Al2AsPS4Se4 (space group P-4), 2 + 2 superlattice; PET-MAD-S 1.6+D3(BJ) (machine-learned potential); V/N 26.3 Å3/atom
orthorhombic ordered AlAs₀.₅P₀.₅ (space group #59), 4 + 4 superlattice; PBE; V/N 17.5 Å3/atom
bcc Fe (space group Im-3m); r2SCAN; calculated energy band gap 0.00 eV [experiment: band gap 0 eV (a metal, no gap)]
trigonal MnNiSeTe (space group #156); LDA; E_form -0.14 eV atom⁻¹
cubic perovskite KSnI3 (space group Pm-3m); PBE; V/N 49.2 Å3/atom
MoSTe (space group P63mc); PBE+D3(BJ); V/N 20.3 Å3/atom
Ruddlesden–Popper Li₂SrNb₂O₇ (space group #139); PBE0@PBE; calculated energy band gap 4.21 eV
GeSb₂S₄, free-standing 2D crystal, two layers, parallel, S over a deeper S; rev-vdW-DF2 (remark: doubtful); work function 6.19 eV